First-principles data

SevenNet-l3i5 (machine-learned potential) predicts that Cu3SbS4 in P-43m, #215 has a wavenumber of the lowest-lying optical phonon at the Brillouin zone centre (negative if imaginary) of 52.11 cm⁻¹.
AM05 gives LiIr in P-6m2, #187 a volume of 13.2 Å^3/atom. Experimentally, LiIr (P-6m2) has a volume of 13.36 Å³/atom (diffraction).
r²SCAN gives Cs2MoOBr5 in I4mm, #107 (-1.5% biaxial strain in the (001) plane) a net magnetization of 0.11 μB/atom.
optB88-vdW gives Sn6STe5 in P-3m1, #164 (at 4 GPa) a volume of 29.1 Å^3/atom.
rev-vdW-DF2 gives HfAg5 in P4/mmm, #123 a DOS near EF (about ±0.2 eV) of 0.525 states/eV per atom.
HISS+SOC predicts that SrNiSeO6 in P312, #149 (on the lattice of SrNiTeO6) has a theoretical band gap of 3.57 eV.
HSEsol gives HfZr2TiO8 in I-42m, #121 (-1% biaxial strain in the (001) plane) a theoretical smallest direct gap of 5.422 eV.
PBEsol+DMFT predicts that FeBe3 in P4/mmm, #123 (+0.8% uniaxial strain along [110]) (remark: not the ground state) has a maximum PM-phase persistent d-shell moment of 0.801 μB, a largest instantaneous d-electron local moment of 1.680 μB and a quasiparticle mass enhancement 1/Z of 2.384.
r2SCAN+SOC gives Mg2Zn4S5Te in P3, #143 a volume of 22.0 Å^3/atom.
GGA-PBEsol gives GaAl3P2As2 in Pmm2 a volume of 21.6 Å^3/atom.
GGA-PBEsol gives CdZnIn4O8 in R3m, #160 (+0.8% biaxial strain in the (0001) plane) a volume of 13.3 Å^3/atom.
GGA-PBEsol gives NbCr7 in I4/mmm a B0 of 260 GPa.
GGA-PBEsol gives BeZn2S3 in Imm2, #44 a directionally averaged hole effective mass (harmonic mean) of 0.454 mₑ, a shear modulus (VRH average) of 42.67 GPa, a Hill Young's modulus EH of 109.5 GPa, a Poisson's ratio from the Hill-averaged bulk and shear moduli of 0.283 and a longitudinal wave speed cL in a polycrystal of 6.135 km/s.
r2SCAN+D3(BJ)-ATM gives Cs2PdF6 in P-3m1, #164 (at 20 GPa) (remark: without LO-TO splitting) an ω_max(Γ) of 649 cm⁻¹.
r2SCAN+rVV10 gives MgSnZn2O4 in Pmm2, #25 (remark: without LO-TO splitting) an ω_max(Γ) of 601 cm⁻¹.
HSE06+D3(BJ) gives Ti2SnSe6 in P-3m1, #164 a B0 of 45 GPa.